When W6Si3C2N [P2] (+0.5% biaxial strain in the (001) plane) is calculated with GGA-PBEsol, the near-Fermi-level density of states (DOS, window half-width ≈ 0.4 eV) is 0.468 states/eV per atom, the E_strained − E_unstrained is 0.917 meV/atom and the mean in-plane stress σ∥ (positive = tensile) is 2.110 GPa. We ran GGA-PBEsol on h-TiAl2 and found that its E_form is -0.4 eV/atom. We ran MACE-MPA-0 (machine-learned potential) on Sn3Si2C3 [Fmm2] and found that its lowest zone-centre optic mode frequency (negative when imaginary) is 15.95 cm-1. When VWCN [P3m1] is calculated with GGA-PBEsol, the V/N is 9 Å3/atom. When H4Pb2CuO4Br2 [P4mm] is calculated with GGA-PBEsol, the V/N is 15 Å3/atom. When SrHfTeO6 [P312] is calculated with mBJ, the CBM effective mass is 0.80 m0. When cubic Hf3N4 [I-43d] is calculated with GGA-PBEsol, the reciprocal of the direction-averaged inverse hole effective mass is 0.583 m0. We ran HSE on GaVO4 [C2/m] and found that its calculated smallest valence-to-conduction band gap at the same k-point is 3.777 eV. We ran HSE on the sodium strontium selenide Na2SrSe2 [P-3m1] (+2% biaxial strain in the (11-20) plane) and found that its calculated smallest valence-to-conduction band gap at the same k-point is 3.169 eV, its reciprocal of the direction-averaged inverse hole effective mass is 0.685 m0, its E_strained − E_unstrained is 3.784 meV/atom and its mean in-plane stress σ∥ (positive = tensile) is 1.179 GPa. We ran GGA-PBEsol on In5AlAs4Sb2 [P3m1] and found that its C44 is 21.71 GPa, its Poisson's ratio νH in the Hill approximation is 0.298, its Vickers hardness (empirical model) is 3.652 GPa, its polycrystalline longitudinal elastic wave velocity vl is 3.947 km s⁻¹, its polycrystalline transverse sound velocity is 2.116 km s⁻¹ and its Debye temperature derived from elastic moduli is 228.2 K. We ran HSE on ordered Ba2GeN2BrI0.5Cl0.5 [P1] and found that its E_form is -1.2 eV/atom. We ran DFT-LDA on HfPd5Al4 [P4/mmm] and found that its near-Fermi-level density of states (DOS, window half-width ≈ 0.2 eV) is 0.506 states/eV per atom. We ran r2SCAN+D3(BJ) on the hafnium selenide HfSe3 [Cmcm] (at 1 GPa) (remark: doubtful) and found that its unit cell dimension b is 18.75 Å. When ScInGaCoO6 [R3] is calculated with HSE, the calculated band gap is 4.5 eV. When Hf5Hg4Al [P4/mmm] is calculated with GGA-PBEsol, the V/N is 20 Å3/atom. When Rb2MgMnF6 [Fm-3m] (spins alternating (111) planes) is calculated with HSE, the calculated band gap is 6.2 eV. Experiment gives C40H60N2O6 (P-1) an optical gap of 1.91 eV (film, optical absorption). When C40H60N2O6 [P-1] is calculated with N12-SX, the calculated smallest valence-to-conduction band gap at the same k-point is 1.765 eV. When ZrCrSi4C6 [Pmm2] (-1% uniaxial strain along [001]) is calculated with r2SCAN-L, the near-Fermi-level density of states (DOS, window half-width ≈ 0.4 eV) is 0.184 states/eV per atom, the spin polarisation near the Fermi level is 36.93 % and the maximum local spin moment is 1.914 Bohr magnetons. We ran r²SCAN on the potassium tantalum fluoride KTaF6 [R-3m] and found that its calculated smallest valence-to-conduction band gap at the same k-point is 6.880 eV. When TiCl2 [Fmm2] (+1% biaxial strain in the (010) plane) is calculated with rVV10 (remark: doubtful), the CBM effective mass is 1.29 m0. We ran r²SCAN on intermetallic InSnBi [Pnma] (+0.5% biaxial strain in the (010) plane) and found that its V/N is 30 Å3/atom. We ran r²SCAN on the calcium lanthanum oxide CaLa2O4 [Fd-3m] (on the lattice of CaY2O4) and found that its Hill-averaged shear modulus GH is 8.34 GPa, its E_VRH is 24.63 GPa, its C11 is 185.4 GPa, its C12 is 183.5 GPa and its C44 is 23.42 GPa. When Ti5Cu3 [P4/mmm] is calculated with GGA-PBEsol, the unit cell dimension a is 2.873 Å, the c lattice constant is 14.15 Å, the density is 6.114 g cm⁻³ and the ⟨dNN⟩ is 2.666 Å. When Pb2Hg2STe3 [P3m1] is calculated with TPSSh (remark: doubtful), the calculated band gap is 0.4 eV. When TiMn4Mo [F-43m] is calculated with DFT-LDA (remark: doubtful: it includes the strain energy of another functional's geometry), the E_form is -0.2 eV/atom. We ran r²SCAN on the indium silicide In2Si5 [R-3m] and found that its density is 4.536 g cm⁻³, its ⟨dNN⟩ is 2.677 Å, its unit cell dimension a is 4.190 Å, its c lattice constant is 26.73 Å and its average nearest-neighbor distance at the 14-coordinate Si site is 3.013 Å. We ran r2SCAN-L on intermetallic Ca5Pt4 [C2/m] (+2.25% biaxial strain in the (001) plane, other dimensions held) (remark: doubtful: the k-mesh, or the interpolation on it, may be too coarse) and found that its near-Fermi-level density of states (DOS, window half-width ≈ 0.2 eV) is 0.286 states/eV per atom. We ran vdW-DF-C09 on wolframite-type ScTaO4 [P2/c] (-1.2% uniaxial strain along [010]) and found that its reciprocal of the direction-averaged inverse hole effective mass is 2.815 m0. We ran r²SCAN on intermetallic Cr8Co [I4/mmm] (+4.5% biaxial strain in the (001) plane) (remark: doubtful) and found that its V/N is 12 Å3/atom. Measurements on AgGaTe2 (I-42d) at ambient pressure find a volume of 29.51 Å³/atom (diffraction). We ran MACE-MPA-0+D3(BJ) (machine-learned potential) on AgGaTe2 [I-42d] (at 2 GPa) and found that its V/N is 29 Å3/atom. We ran HSE on intermetallic RuCo2NiAl4 [P4/mmm] (-1.2% biaxial strain in the (100) plane) and found that its net magnetic moment μ is 0.2 Bohr magnetons per atom. When intermetallic Ta2Ir5RuAl4 [I4/mmm] is calculated with HSE, the calculated band gap is 0.0 eV.